Computed values

Compound; Space group; System; experiment; Functional; Remark; Result
ordered HfS1.75Te0.25; R3m; -; -; PBEsol; -; "volumetric mass density 6.419 g cm⁻³; mean nearest-neighbour distance 2.554 Å; a-axis length 7.365 Å; length of lattice vector c 17.61 Å; average of the 6 shortest interatomic distances from the Hf site 2.571 Å"
MnFeNi6; Fm-3m; -; -; PBEsol; -; V/N 10.7 Å³ per atom
ordered Ta0.5Nb0.5W; C2/m; -; -; r2SCAN; -; "DOS within ~0.2 eV of EF 0.677 states/eV per atom; average Fermi velocity 6.604 10⁵ m/s"
AgSbF2Br2; Pmn2_1; -; -; LDA; doubtful; harmonic mean of the directional hole effective masses 1.278 mₑ
ordered Cd0.625Zn0.375S0.875Se0.125; P3m1; -; -; PBE; -; ΔHf -0.65 eV/atom
FeCoPd2; I-4m2; -; -; MACE-MPA-0 (machine-learned potential); -; "elastic stiffness constant C44 97.32 GPa; Hill-averaged Poisson ratio 0.350"
CoNiSi4; R-3m; -; -; GFN1-xTB (tight binding); -; V/N 14.2 Å³ per atom
TaNb5N6; P-6; -; -; LDA; -; DOS within ~0.4 eV of EF 0.145 states/eV per atom
Hf2WTi2C5; R3m; +2.25% uniaxial deformation along [1-100]; -; LAK; -; V/N 11.4 Å³ per atom
ordered MnSe0.5Te0.5; P-4m2; -; -; PET-OMat-S (machine-learned potential); not the ground state; bulk modulus K 33 GPa
ordered Ga0.25Al0.75N; P-43m; -3% (001) biaxial strain, out-of-plane dimension fixed; Ga0.25Al0.75N (alloy, wurtzite, P63mc): band gap = 5.25 eV (film, 300 K, deep-UV photoluminescence); GW (G0W0@PBE); -; calculated min. direct gap 4.763 eV
MgO; Pm-3n; ε_biax = -3% in the (001) plane; unstrained MgO (rock-salt, Fm-3m): band gap = 7.8 eV (approximate); LDA (VWN); -; calculated bandgap 2.62 eV